Simulation summary

Task: estimate the DFT (LDA) result for A-type Y2O3 (space group #164) (remark: doubtful: it includes the strain energy of another functional's geometry).
Answer: formation energy -3.94 eV/atom
In experiments on Y2O3 (Ia-3), the formation enthalpy is -1905.3 kJ/mol (298 K).

Q: What does DFT (r2SCAN) give for wurtzite AlN (space group P63mc) (+3% biaxial strain in the (0001) plane, other dimensions held)?
A: The mean distance to the nearest neighbour is 1.921 Å, the shortest distance from N to its first shell of neighbours is 1.921 Å and the longest distance from N to its first shell of neighbours is 1.933 Å.

Q: What does hybrid DFT (HSE06) give for In5GaN6 (space group P3m1)?
A: The computed smallest direct gap is 0.733 eV.

Q: What does PET-OMAD-S (machine-learned potential) give for NbTaN2 (space group P-6m2)?
A: The volume is 10.4 Å³/atom.

Q: What does PET-MAD-S 1.6 (machine-learned potential) give for trigonal Ga2CS (space group #156) (+3.6% biaxial strain in the (10-10) plane, other dimensions held)?
A: The lowest optical phonon at the zone centre (negative if imaginary) is 109.6 cm⁻¹.

Q: What does DFT-PBE give for fcc Ni?
A: The volume is 10.8 Å³/atom.
Measurements on it find a volume of 10.94 Å³/atom (diffraction).

Q: What does PW91 give for tetragonal Sr2ZrHfO6 (space group #124)?
A: The electron effective mass is 0.68 m_e.

Q: What does MACE-MPA-0 (machine-learned potential) give for tetragonal RbVO2 (space group #123)?
A: The volume is 15.3 Å³/atom.

Task: estimate the EAM (force field) result for CuW3 (space group Fm-3m).
Answer: volume 15.3 Å³/atom

Q: What does PET-OMat-S (machine-learned potential) give for rhombohedral Bi2FeAlO6 (space group #146) (remark: not the ground state)?
A: The bulk modulus is 116 GPa.

Task: estimate the MACE-MPA-0+D3(BJ) (machine-learned potential) result for tetragonal GeSi6C7 (space group #119) (-3% biaxial strain in the (100) plane, other dimensions held).
Answer: energy relative to the unstrained cell 34.99 meV/atom and mean in-plane stress, positive in tension -18.89 GPa

Task: estimate the PET-OMat-S (machine-learned potential) result for rhombohedral Ba2NiB6O12 (space group #148).
Answer: bulk modulus 62 GPa

Task: estimate the DFT-PBEsol result for tetragonal Ca2FeTaO6 (space group #123).
Answer: computed band gap 0.00 eV

Q: What does hybrid DFT (HSE06) give for orthorhombic Ti2N2O (space group #36)?
A: The computed band gap is 3.21 eV.

Q: What does DFT-PBE give for TaNb3N4 (space group P-6m2) (+1.6% uniaxial strain along [11-20], other dimensions held)?
A: The mean distance to the nearest neighbour is 2.214 Å, the shortest distance from Nb to its first shell of neighbours is 2.213 Å and the longest distance from Nb to its first shell of neighbours is 2.239 Å.

Task: estimate the DFT-PBE result for a 2D slab of Zr3Se5S (on the lattice of Sn3Se5S).
Answer: hole mass (harmonic mean over directions) 0.204 m_e